We ran HSE06@PBE on rhombohedral InGaO₃ (R32) and found that its calculated energy band gap is 2.9 eV. Experimentally, InGaO3 (β-Ga2O3 type, C2/m) has a band gap of 3.3 eV (approximate). When ZrSiS (P4/nmm) (+1.6% uniaxial strain along [100]) is calculated with PET-MAD-S 1.6 (machine-learned potential), the softest optical mode frequency at q = 0 (negative if unstable) is 130.3 1/cm. We ran DFT-PBEsol on LaB6 (Pm-3m) and found that its ΔE_f is -0.6 eV/atom. In experiments on it, the formation enthalpy is -400.4 kJ/mol (298 K, solution calorimetry in Pt). When Ca5Ga2As6 (Pbam) (+1.2% biaxial strain in the (100) plane) is calculated with DFT-r2SCAN, the lattice constant a is 11.33 Å, the b is 13.34 Å, the unit-cell parameter c is 4.203 Å, the density ρ is 4.127 g/cm3, the mean nearest-neighbor separation is 2.698 Å and the d_min(Ga–first shell) is 2.475 Å. When Ca5Ga2As6 (Pbam) is measured, a = 11.357, b = 13.224, c = 4.138 Å (diffraction, on the paper's own axes). When unstrained Ca5Ga2As6 (orthorhombic, Pbam) is measured, the density is 4.218 g/cm³ (X-ray density).